When bismuth monotelluride (BiTe) (Fm-3m) is calculated with GGA-PBEsol (remark: without LO-TO splitting), the highest optical phonon frequency at Γ is 104 1/cm. In the lab, BiTe (P-3m1) shows a highest zone-centre phonon of 128 cm⁻¹ (film, Raman at room temperature). We ran r2SCAN+D3(BJ) on bismuth niobate (BiNbO4) (Pbcn) (on the lattice of BiVO4) (remark: without LO-TO splitting) and found that its highest optical phonon frequency at Γ is 785 1/cm. Measurements on unstrained BiNbO4 (Pnna) find a highest zone-centre phonon of 894 cm⁻¹ (powder, Raman scattering at room temperature). We ran GGA-PBEsol on manganese gallium selenide (MnGa2Se4) (I-4) (-2.4% biaxial strain in the (001) plane) (remark: without LO-TO splitting) and found that its highest optical phonon frequency at Γ is 252 1/cm. Experiment gives unstrained MnGa2Se4 (I-4) a highest zone-centre phonon of 255.3 cm⁻¹ (single crystal, 295 K, polarised Raman). We ran PET-OMat-S (machine-learned potential) on CoInSi (P2_1/m) (+3% biaxial strain in the (010) plane, other dimensions held) (remark: without LO-TO splitting) and found that its highest optical phonon frequency at Γ is 361 1/cm. We ran BLYP on Mg3BeTe4 (P-43m) (remark: without LO-TO splitting) and found that its highest optical phonon frequency at Γ is 354 1/cm. When NbPtS2Se2 (P-3m1) is calculated with HSE06+D3(BJ) (remark: without LO-TO splitting), the highest optical phonon frequency at Γ is 397 1/cm. We ran GGA-PBEsol on ordered In0.5Al0.5P (R3m) (+3% biaxial strain in the (11-20) plane) (remark: without LO-TO splitting) and found that its highest optical phonon frequency at Γ is 412 1/cm. We ran r²SCAN on Ag2PtF6 (R-3) (+0.75% shear strain between [1-100] and [0001]) (remark: without LO-TO splitting) and found that its highest optical phonon frequency at Γ is 573 1/cm. When nickel monoaluminide (NiAl) (P6_3/mmc) is calculated with DFT-LDA (remark: without LO-TO splitting), the highest optical phonon frequency at Γ is 327 1/cm. We ran r²SCAN on TiV2Co6Sn3 (Immm) (at 8 GPa) (remark: without LO-TO splitting) and found that its highest optical phonon frequency at Γ is 294 1/cm. When LiSrRhF6 (P312) is calculated with PET-MAD-S 1.6 (machine-learned potential) (remark: without LO-TO splitting), the highest optical phonon frequency at Γ is 532 1/cm. We ran GGA-PBEsol on Cs5K3S2Se2 (Cm) (+2.4% uniaxial strain along [100]) (remark: without LO-TO splitting) and found that its highest optical phonon frequency at Γ is 173 1/cm.